Simulation summary

Within DFT-PBEsol, monoclinic Li2ZrO3 (C2/c) is found to have a theoretical lowest direct band-gap energy E_dir of 3.769 eV. In the lab, it shows a smallest direct gap of 5.5 eV (powder, UV-vis diffuse reflectance).
Within PBEsol+D3(BJ), AlIn2GaP4 (P-42m) is found to have an E_f of -0.28 eV atom⁻¹.
Within Stillinger-Weber (force field), Zn₃CdTe₂Se₂ (Cmm2, #35) is found to have a transverse sound velocity vt of the polycrystalline aggregate of 2.262 km s⁻¹ and a Debye temperature from elastic constants of 251.5 K.
A (010)-oriented surface of TiTaAl₄ (Amm2, #38) (d_slab = 7.9 Å) was studied in DFT-PBE, where its mean density of states in a window of roughly ±0.2 eV centred on EF equals 0.670 states/eV per atom.
A (110)-oriented surface of PtNiSi (F-43m, #216) (d_slab = 9.7 Å) was studied in DFT-PBEsol, where its average nearest-neighbor distance equals 2.342 angstrom, its film thickness (nucleus to nucleus) equals 7.861 angstrom and its shortest interatomic contact equals 2.300 angstrom.
Within DFT-PBEsol, a (100)-oriented surface of PtPdGe₂ (Pmn2₁, #31) (d_slab = 7.3 Å) is found to have a vacuum work function of 4.69 eV.
A (010)-oriented surface of Al₃AsSb₂ (Imm2, #44) (d_slab = 12.7 Å) was studied in DFT-HSE06, where its CBM depth below vacuum equals 4.00 eV.
Ir3Pd (Pm-3m) was studied in DFT-PBEsol, where its incompressibility equals 339 GPa.
MgZnGe2O6 (C2/c) was studied in PBE+D3, where its CBM effective mass equals 0.30 m0.
A (11-20)-oriented surface of ScP (P6₃/mmc, #194) (d_slab = 7.4 Å) was studied in DFT-PBEsol, where its mean density of states in a window of roughly ±0.2 eV centred on EF equals 0.104 states/eV per atom.
Within PET-OMAD-S+D3(BJ) (machine-learned potential), SrCaAsBr (P4/mmm, #123) is found to have an incompressibility of 39 GPa.
Bi₂Sb₂SeS₃Te₂ (Pm, #6) was studied in HSE06@PBE, where its theoretical band gap equals 1.20 eV.
Within DFT-PBEsol, the (010) surface of Ca2GaSb (Amm2) (6.9 Å film) is found to have a mean density of states in a window of roughly ±0.2 eV centred on EF of 0.474 states/eV per atom.
In₃Ga₂AlN₆ (Cm, #8) was studied in PET-OMat-S (machine-learned potential), where its E_f equals -0.34 eV atom⁻¹.
Within HSEsol, a (010)-cut slab of YScInN₃ (approximately 7 Å thick, indexed in the ordered unit cell, with Bi on the outermost Y sites) is found to have a theoretical band gap of 1.25 eV.
Within DFT-PBE, a neutral S vacancy (next to 3 Sn) in TiSn3S8 (R-3m) (24-atom cell, from the pure elements) is found to have a defect formation enthalpy ΔHf of 0.72 eV.
Within DFT-PBE, Li₂InGaO₄ (P-3m1, #164) is found to have a ρ_calc of 4.346 g cm⁻³, an average nearest-neighbor distance of 1.862 angstrom, a unit-cell edge length a of 3.181 angstrom, a c-axis length of 11.45 angstrom and a mean interatomic distance between lithium and its 2 nearest neighbouring atoms of 1.773 angstrom.
A 2D sheet of SbPO₄ (P2₁/m, #11) (1 layer thick) was studied in PBE+D3(BJ) (remark: doubtful), where its direction-averaged hole mass mh (harmonic mean) equals 1.173 m0.
Within PBE+D3(BJ), a neutral Ga monovacancy (site 1 of 2) in GaSe (P-6m2, #187) ((0001) biaxial strain ε = -0.75%, 32-atom cell, Se-rich limit) (remark: doubtful) is found to have a defect formation enthalpy ΔHf of 1.65 eV.
Cu6GaSn (P-6m2) was studied in r2SCAN+rVV10, where its mean density of states in a window of roughly ±0.4 eV centred on EF equals 0.291 states/eV per atom.
NbW₃SeS₃Te₄ (Pm, #6) was studied in PET-OMat-S (machine-learned potential) (remark: doubtful: it includes the strain energy of another functional's geometry), where its E_f equals -0.44 eV atom⁻¹.
NbAsP (C2/m, #12) was studied in DFT (LDA), where its mean density of states in a window of roughly ±0.4 eV centred on EF equals 0.173 states/eV per atom.
Within SevenNet-0 (machine-learned potential), In₃Al₂AsP₄ (Cm, #8) is found to have an incompressibility of 64 GPa.
Within DFT (LDA), a neutral Ge monovacancy in Ge₂CO₂ (I-4m2, #119) (25-atom simulation cell, with respect to the elemental phases) (remark: doubtful: it includes the strain energy of another functional's geometry) is found to have a defect formation enthalpy ΔHf of 8.79 eV.